r2SCAN gives Mg5Al6O14 (P-1) a mean atomic volume of 9.3 Å3/atom.
r²SCAN+rVV10 predicts that H<sub>3</sub>I<sub>5</sub>Rb<sub>6</sub>Si (P3m1, trigonal) has a mean atomic volume of 39.1 Å3/atom.
r²SCAN+U predicts that Cu<sub>2</sub>O<sub>4</sub>Zn (I4<sub>1</sub>/a, tetragonal) has a mean atomic volume of 9.7 Å3/atom.
r2SCAN gives B<sub>4</sub>CaN<sub>2</sub>OSc<sub>4</sub> (P3m1, trigonal) a mean atomic volume of 11.1 Å3/atom.
r²SCAN+rVV10 predicts that ordered In<sub>0.8</sub>Ga<sub>0.2</sub> (I4/m, tetragonal) has a mean atomic volume of 24.2 Å3/atom.
r²SCAN+rVV10 gives BY (R-3m, rhombohedral) a mean atomic volume of 17.1 Å3/atom.
r2SCAN predicts that Nb3VB8 (P6/mmm) has a mean atomic volume of 8.9 Å3/atom.
r²SCAN+rVV10 gives H<sub>3</sub>RbSn (R3m, rhombohedral) a mean atomic volume of 20.3 Å3/atom.
r2SCAN predicts that Cs2HgGe (Cmcm) has a mean atomic volume of 41.5 Å3/atom.
r2SCAN predicts that AgBa<sub>4</sub>LiN<sub>8</sub>Re<sub>2</sub> (Pm, monoclinic) has a mean atomic volume of 17.5 Å3/atom.
PBEsol predicts that N<sub>6</sub>Ta<sub>4</sub>Ti (P6<sub>3</sub>22, hexagonal) has a mean atomic volume of 10.7 Å3/atom.
r2SCAN predicts that Ti3BeB5 (Cmcm) has a mean atomic volume of 9.1 Å3/atom.
PBEsol predicts that CdPd<sub>6</sub>Rh<sub>4</sub>Si<sub>5</sub> (Pm, monoclinic) has a mean atomic volume of 14.0 Å3/atom.
r2SCAN gives Li2HfV6N9 (P6322) a mean atomic volume of 8.8 Å3/atom.
r²SCAN+rVV10 predicts that Bi<sub>3</sub>LaSr<sub>3</sub> (P2<sub>1</sub>3, cubic) has a mean atomic volume of 36.2 Å3/atom.
r2SCAN gives LaNbO<sub>4</sub> (P2<sub>1</sub>/c, monoclinic) a mean atomic volume of 13.8 Å3/atom. Experimentally, LaNbO4 (C2/c) has a volume of 13.95 Å³/atom (diffraction).
r2SCAN predicts that CdZn3Sb8O16 (P222) has a mean atomic volume of 16.1 Å3/atom.
r2SCAN gives C<sub>3</sub>Cl<sub>2</sub>Zr<sub>4</sub> (P-3m1, trigonal) a mean atomic volume of 16.4 Å3/atom.
r²SCAN+rVV10 predicts that YTc3Si2 (Cmcm) has a mean atomic volume of 16.5 Å3/atom.
r2SCAN predicts that GaLu<sub>3</sub>O<sub>9</sub>SiSr (P2<sub>1</sub>/c, monoclinic) has a mean atomic volume of 13.5 Å3/atom.
HSE06 predicts that GeLa<sub>2</sub>MgO<sub>6</sub> (R-3, rhombohedral) has a mean atomic volume of 11.7 Å3/atom.
r²SCAN+rVV10 gives Al<sub>2</sub>S<sub>3</sub> (Cc, monoclinic) a mean atomic volume of 21.4 Å3/atom.
r²SCAN+U gives PuWO6 (R-3) a mean atomic volume of 14.4 Å3/atom.
r2SCAN predicts that ordered Sn<sub>0.75</sub>Ge<sub>0.25</sub> (Pna2<sub>1</sub>, orthorhombic) has a mean atomic volume of 31.9 Å3/atom.
r2SCAN gives KZn4As2P (P4/mmm) a mean atomic volume of 21.0 Å3/atom.
r2SCAN gives Cd2Si3Se7S (P1) a mean atomic volume of 26.6 Å3/atom.
r2SCAN gives Co2PtAl3 (P-3m1) a mean atomic volume of 12.6 Å3/atom.
r2SCAN gives BN (F-43m, cubic) a mean atomic volume of 5.9 Å3/atom. As measured, BN (F-43m) has a volume of 5.91 Å³/atom (diffraction).
r2SCAN gives IrN<sub>2</sub> (P2<sub>1</sub>/c, monoclinic) a mean atomic volume of 9.2 Å3/atom.
HSE06 gives ordered Ga<sub>0.2</sub>Al<sub>0.8</sub>P (Imm2, orthorhombic) a mean atomic volume of 20.5 Å3/atom.
r2SCAN predicts that RuS<sub>2</sub> (Pnnm, orthorhombic) has a mean atomic volume of 15.4 Å3/atom. When RuS2 (Pa-3) is measured, the volume is 14.72 Å³/atom (diffraction).
r²SCAN+rVV10 predicts that Bi<sub>3</sub>Tl (R-3m, rhombohedral) has a mean atomic volume of 32.8 Å3/atom.